Formula	Symmetry	Case	Theory	Remark	Result	observed
monoclinic HfCrTe₄	P2/m, no. 10	-	r2SCAN+rVV10	-	volume 28 Å³/atom	-
2H-WS₂	P6₃/mmc, no. 194	interstitial Al atom	a hydrogen-like model (on r2SCAN+rVV10's band mass)	a hydrogen-like estimate	defect's donor level by HSE06, below the conduction-band bottom 0.08 eV	-
hexagonal NbHf₄N₅	P6̄m2, no. 187	-	r²SCAN	-	net magnetic moment 0.0 μB/atom	-
orthorhombic MoInO₄	Cmmm, no. 65	-	r2SCAN+U	-	formation energy -2.0 eV/atom	-
cubic BiPb₁₅Se₁₆	Im3̄m, no. 229	-	r2SCAN+rVV10	-	density 8.23 g/cm³; energy above competing phases 19 meV/atom; cohesive energy 3.52 eV/atom; states at Fermi level 0.17 per eV per atom	-
NiTiWO6	P42nm	-	r2SCAN+U	-	largest atomic moment 1.69 μB; magnetisation 0.00 T; lead of parallel spins over the best other order -4 meV per magnetic atom	-
Lu3Pt5	P-62m	(10-11) surface	r²SCAN	-	surface energy 1.6 J/m2	-
rhombohedral AlSe	R3̄m, no. 166	-	vdW-DF3-opt2	-	formation energy -0.7 eV/atom	-
MgV2O5	Cmcm	-	r²SCAN	-	largest atomic moment 0.69 μB; magnetisation 0.00 T; lead of parallel spins over the best other order -5 meV per magnetic atom	-
Y5Ge6	Cmmm	-	r²SCAN	-	volume 22 Å³/atom	-
triclinic Cd₂P₂O₇	P1̄, no. 2	-	r2SCAN+rVV10	-	volume 12 Å³/atom	volume 12.12 Å³/atom (292 K, diffraction)
trigonal AgLiI₂	P3m1, no. 156	-	r2SCAN+rVV10	-	formation energy -0.8 eV/atom	-